Simulation summary

| compound | symmetry | system | method | remark | result | expt. |
|---|---|---|---|---|---|---|
| BaCa2Bi2 | P-3m1 | - | PET-OMAD-S (machine-learned potential) | - | elastic stiffness constant C44 22.06 GPa; Poisson's ratio ν_H in the Hill approximation 0.269; longitudinal acoustic velocity (polycrystalline average) 2.963 km s⁻¹; polycrystalline shear wave velocity 1.667 km s⁻¹; Θ_D (elastic) 162.3 K | - |
| niobium gallium carbide MAX phase | P63/mmc | (11-20) in-plane biaxial strain of +2.4% | PBEsol | - | density of states N(E) averaged over approximately E_F ± 0.2 eV 0.451 states/eV per atom; strain energy 17.88 meV/atom; mean biaxial stress (tension positive) 8.200 GPa | - |
| AlIn2ScN4 | R-3m | - | LDA | doubtful: it includes the strain energy of another functional's geometry | formation energy -0.88 eV/atom | - |
| Zn2Zr7HfMg2 | I4mm | - | HSEsol | - | theoretical bandgap 0.00 eV | - |
| half-Heusler ScNiSb | F-43m | - | HSE06 | - | theoretical bandgap 0.42 eV | band gap = 0.38 eV (Arrhenius fit of resistivity) |
| MoSi2-type PdTi2 | - | +1.5% biaxial strain in (110), no Poisson relaxation | PBEsol | without LO-TO splitting | top zone-centre optical mode 305 1/cm | - |
| AlAg2Sr2 | Immm | - | HSE12s | - | theoretical bandgap 0.00 eV | - |
| NiLaGe | P-6m2 | - | PET-OMat-S (machine-learned potential) | - | elastic stiffness constant C44 25.47 GPa; Poisson's ratio ν_H in the Hill approximation 0.383; longitudinal acoustic velocity (polycrystalline average) 3.947 km s⁻¹; polycrystalline shear wave velocity 1.716 km s⁻¹; Θ_D (elastic) 208.2 K | - |
| trigonal Se | P3121 | +4.5% biaxial strain in the (0001) plane | rev-vdW-DF2 | without LO-TO splitting | top zone-centre optical mode 205 1/cm | unstrained Se (trigonal, P3121): highest zone-centre phonon = 29.5 meV (A1 mode, Raman) |
| Pt5S3Se5Te2 | P3m1 | -3% biaxial strain in the (0001) plane | r2SCAN+D3(BJ) | - | volume per atom 21.1 Å³ per atom | - |
| Br2ICl | C2/m | - | r2SCAN+D3(BJ) | - | hole conductivity effective mass (directional harmonic mean) 1.317 m0; G_H 5.19 GPa; VRH Young's modulus 13.42 GPa; ω_max(Γ) of the simulation cell 261.5 1/cm; ΔH_mix relative to BrCl (Cmcm) and BrI (Cmcm) -19.00 meV/atom; Poisson's ratio ν_H in the Hill approximation 0.293 | - |
| AlAs | P4/nmm | - | r2SCAN+rVV10 | - | volume per atom 22.9 Å³ per atom | AlAs (F-43m): volume = 22.67 Å³/atom (diffraction) |